Task: estimate the DD-RSH-CAM result for Cd2MgSSe2 (space group Cm, #8).
Answer: computed band gap 2.87 eV

Q: What does r2SCAN give for Co2Pt2Ni3 (space group C2/m)?
A: The bulk modulus is 222 GPa.

Task: estimate the HSE06 result for GaFe8N4 (space group I4/m, #87).
Answer: net magnetic moment 2.00 μB per atom

Q: What does rVV10 give for α-KrF2 (space group I4/mmm) (remark: doubtful)?
A: The hole mass (harmonic mean over directions) is 3.084 m_e.

Q: What does r2SCAN give for W5Al2 (space group R-3m, #166)?
A: The computed band gap is 0.00 eV.

Task: estimate the PBEsol result for CuNi2Ir3 (space group P4mm, #99).
Answer: formation energy 0.11 eV per atom

Task: estimate the r2SCAN+rVV10 result for Ga3B5N6Sb2 (space group Pm, #6) (remark: doubtful: the cells may differ in a second way, such as a distortion that only some of them made, so their differences needn't come from the stated change).
Answer: lattice constant b 6.183 Å

In experiments on unstrained BeSiN2 (Pna21), the volume is 8.36 Å³/atom (diffraction).
Task: estimate the PBEsol result for wurtzite-derived BeSiN2 (uniaxial strain ε = -2.4% along [010]).
Answer: volume 8.2 Å³ per atom

Experiment gives unstrained Ga2Se3 (Cc) a volume of 24.56 Å³/atom (diffraction).
Task: estimate the PBEsol result for β-Ga2Se3 (space group Cc) (+0.5% uniaxial strain along [010]).
Answer: volume 24.5 Å³ per atom

Experiment gives TaK2Cl6 (Fm-3m) a formation enthalpy of -1684 kJ/mol (powder, 298.15 K, National Bureau of Standards evaluation of thermochemical measurements).
Q: What does r2SCAN give for TaK2Cl6 (space group Fm-3m, #225)?
A: The formation energy is -1.84 eV per atom.

Q: What does r2SCAN give for Hf2SnSr3O9 (space group P4/mmm, #123) (at p = 1.5 GPa)?
A: The mean electron effective mass is 0.44 electron masses.

Task: estimate the MACE-MPA-0 (machine-learned potential) result for TaCu2 (space group I4/mmm) (remark: without LO-TO splitting).
Answer: highest zone-center phonon frequency 195 cm⁻¹

Q: What does PBEsol give for CdHgSSe (space group P3m1) (-2.4% biaxial strain in the (0001) plane, other dimensions held)?
A: The lowest optical phonon at the zone centre (negative if imaginary) is 20.92 cm⁻¹.

Q: What does EAM (force field) give for Al2Fe3Ti (space group P4/mmm, #123) (under biaxial strain of -1.2% in the (001) plane)?
A: The volume is 13.8 Å³ per atom.

Task: estimate the r2SCAN+SOC result for VTiGe2Si2 (space group F222, #22).
Answer: density of states within about 0.2 eV of the Fermi level 0.348 states/eV per atom

Q: What does r2SCAN give for ScHfIn4 (space group F-43m)?
A: The volume is 22.5 Å³ per atom.

Q: What does PET-MAD-S 1.6+D3(BJ) (machine-learned potential) give for Cs3NaPd2H4 (space group Amm2)?
A: The lowest optical phonon at the zone centre (negative if imaginary) is -61.64 cm⁻¹.

Q: What does r2SCAN+D3(BJ) give for C7H12Cl6N6O6 (space group C2, #5) (at p = 2 GPa) (remark: without LO-TO splitting)?
A: The highest zone-center phonon frequency is 3754 cm⁻¹.

Q: What does r2SCAN give for NbTaN (space group Cm, #8) (under biaxial strain of +1.5% in the (001) plane)?
A: The longest distance from Ta to its first shell of neighbours is 2.173 Å and the strain normal to the (001) plane is -1.192 %.

Task: estimate the MACE-MPA-0+D3(BJ) (machine-learned potential) result for 3R-InSe (under biaxial strain of +2.4% in the (10-10) plane).
Answer: energy relative to the unstrained cell 5.163 meV/atom and mean in-plane stress, positive in tension 1.084 GPa

Q: What does r2SCAN give for Cu2PtY3Mg3 (space group P-62m, #189) (at p = 8 GPa)?
A: The change in volume is -9.088 %.

Task: estimate the HSE06 result for NiAs-type IrSb.
Answer: density of states within about 0.2 eV of the Fermi level 0.362 states/eV per atom and mean Fermi velocity 10.13 10⁵ m/s

Task: estimate the r2SCAN result for CrUBa2O6 (space group P4/mmm, #123) (P4/mmm site ordering, fraction of unlike pairs = 33%) (remark: doubtful: it includes the strain energy of another functional's geometry).
Answer: energy relative to the Fm-3m order 70.58 meV/atom

Q: What does HSE06 give for NbB4 (space group Immm)?
A: The elastic Debye temperature is 1021 K.